Computed values

rev-vdW-DF2 run on monoclinic Sn2HfS5Se in Cm finished: hole effective mass mh* harmonically averaged over directions = 0.606 m_e
PBE run on monoclinic TiHfO4(001) surface in P2/c, 5.1-Å-thick slab finished: calculated minimum vertical band gap = 2.861 eV
PBEsol run on Ti3AlC in Pm-3m finished: density of states within about 0.4 eV of the Fermi energy = 0.668 states/eV per atom
LDA run on lautite (CuAsS), (010) facet, 5.7-Å-thick slab finished: electron affinity (EA) = 4.18 eV
PBEsol+D3(BJ) run on rhombohedral Mg2SSe(11-20) surface in R3m, 6.2-Å-thick slab finished: calculated minimum vertical band gap = 2.796 eV
BLYP run on half-Heusler ZnLiAs in F-43m finished: mean atomic volume = 18.8 A^3/atom
RPBE run on tetragonal CdMgTe2 in I-42d (remark: doubtful: it includes the strain energy of another functional's geometry) finished: formation enthalpy = -0.69 eV/atom
PBE+D3 run on BiSb3Se3Te3 in Pm (remark: doubtful: it includes the strain energy of another functional's geometry) finished: formation enthalpy = -0.22 eV/atom
MACE-MPA-0 (machine-learned potential) run on rhombohedral MnLiS2 in R-3m (remark: not the ground state) finished: lowest optical phonon frequency at Γ (imaginary shown as negative) = 130.0 cm-1
PBE run on rhombohedral Ga3ScO6 in R3, neutral Sc-on-Ga antisite (Sc_Ga) (site 3 of 3), 40-atom simulation cell finished: mean radial displacement of the defect's first coordination shell (positive outward) = 0.070 Å, max. displacement of host atoms = 0.092 Å
PET-MAD-S 1.6 (machine-learned potential) run on Nb2W2Mo in C2/m finished: lowest optical phonon frequency at Γ (imaginary shown as negative) = 106.1 cm-1
PBE+D3(BJ) run on trigonal MoWS2Se2 in P3m1, N at the S position (N_S) (site 1 of 4), 1/12 substitution finished: lattice parameter along the a axis = 3.207 Å, unit-cell parameter c = 24.75 Å, average of the 3 shortest interatomic distances from the doping site = 2.001 Å, relative variation of the volume per atom = -0.893 %
PET-OMAD-S (machine-learned potential) run on CdHgTe2 in R3m finished: mean atomic volume = 34.4 A^3/atom
SevenNet-0 (machine-learned potential) run on orthorhombic GaIn4Sb5 in Imm2 finished: formation enthalpy = -0.12 eV/atom
AM05 run on rhombohedral AlScO3 in R-3c finished: mean atomic volume = 9.5 A^3/atom; vs expt.: AlScO3 (Pnma): volume = 9.30 Å³/atom (293 K, diffraction)
PBE run on AlFe, slab model of the (110) surface, thickness ≈ 8 Å finished: net magnetic moment μ = 0.70 μB per atom
r2SCAN run on rhombohedral Al2AsSb in R3m finished: electron effective mass = 0.13 m_e
PBE run on Ag3HgLi12 in Pm-3m finished: ρ_calc = 3.727 g/cm^3, ⟨dNN⟩ = 2.795 Å, lattice parameter along the a axis = 6.469 Å, mean bond length at the Hg site for 8-fold coordination = 2.813 Å, mean bond length at the Ag site for 8-fold coordination = 2.797 Å
MACE-MPA-0 (machine-learned potential) run on trigonal NbTaAsP in P3m1 finished: mean atomic volume = 16.3 A^3/atom
PET-OMat-S+D3(BJ) (machine-learned potential) run on rhombohedral GaInSe2 in R3m, isolated sheet, thickness of 2 layers finished: cleavage energy = 0.31 J/m²
HSE06+D3(BJ) run on trigonal InLiTe2(11-20) surface in P3m1, 9.0-Å-thick slab finished: calculated bandgap energy = 1.87 eV; vs expt.: bulk InLiTe2 (tetragonal, I-42d): band gap = 1.5 eV (direct)
PBE0@PBE run on Ga4TeSe2S in P3m1 finished: calculated width of the largest electronic gap close to EF = 1.930 eV, calculated occupied-unoccupied gap = 1.930 eV
r²SCAN+D3(BJ) run on cubic Rh3Th in Pm-3m, neutral Th-on-Rh antisite (Th_Rh), thorium-rich, 32 atoms/cell (remark: doubtful) finished: ΔEf = -0.13 eV
RPBE+D3 run on InTe in R3m, sheet, 1 layer finished: ionization potential (IP) = 5.38 eV
PET-MAD-S 1.6 (machine-learned potential) run on tetragonal Al5PAs4 in I-4m2 finished: lowest optical phonon frequency at Γ (imaginary shown as negative) = 76.37 cm-1
r2SCAN run on ZrTiSi2 in Pmc21, neutral Zr vacancy, 32-atom cell, from the pure elements finished: ΔEf = 3.77 eV
PBEsol run on InGa2N2Sb in Cm, neutral Sb-on-In antisite, 30-atom cell, from the pure elements finished: ΔEf = 0.37 eV
PBEsol run on trigonal In3PAsSb(11-20) surface in P3m1, 8.7-Å-thick slab finished: ⟨dNN⟩ = 2.611 Å, film thickness measured between the outermost atomic centers = 7.687 Å, shortest interatomic distance = 2.516 Å
PBEsol run on hexagonal MoTiN2 in P-6m2 finished: lowest optical phonon frequency at Γ (imaginary shown as negative) = 246.8 cm-1
PBEsol run on CsCl-type ZnTi(110) surface, 4.4-Å-thick slab finished: γ_surf = 1.98 J/m²
r2SCAN run on monoclinic NaRbH2O2 in Pm, Ba at the Rb position (Ba_Rb), 1/6 substitution (remark: doubtful: it includes the strain energy of another functional's geometry) finished: energy of substitution = -1.39 eV
PBE run on monoclinic Nb4AsP3 in C2, neutral vacant As site (Va_As), 32-atom simulation cell finished: mean radial displacement of the defect's first coordination shell (positive outward) = -0.030 Å, max. displacement of host atoms = 0.056 Å